- Sn$_{2}$Ge$_{4}$Te$_{3}$Se$_{3}$ (Cm): DFT (PBEsol) heat of formation -0.21 eV atom⁻¹
- NbSnS$_{4}$ (P2/m), neutral Sn on the S site ($\mathrm{Sn_{S}}$) (next to 2 Nb and 1 Sn), 24-atom cell: optB88-vdW DOS near E$_{F}$ (about ±0.4 eV) 0.238 states/eV per atom
- delta-Ni$_{3}$Sb (100), 6.3 Å film: DFT (PBEsol) E$_{vac}$ − E$_{F}$ 4.73 eV
- L10 PdAu (110) (P4/mmm), 8.0 Å film: DFT (PBEsol) E$_{surf}$ 1.60 J m⁻²
- wurtzite tin monocarbide (10$\bar{1}$0), 6.1 Å film, hydrogen-capped: DFT (PBEsol) surface energy referenced to the bulk and molecular H$_{2}$ -0.168 J m⁻²
- MgO (Fm-3m): PBEsol+D3(BJ) calculated band-gap energy 4.88 eV; vs expt.: band gap 7.8 eV
- Al2NP (P3m1), (11-20) surface, 8.6 Å film: DFT (LDA) electron affinity χ 4.10 eV
- defect chalcopyrite mercury selenogallate, S-on-Se substitution ($\mathrm{S_{Se}}$), 1 in 20: DFT (r2SCAN) substitution energy -0.13 eV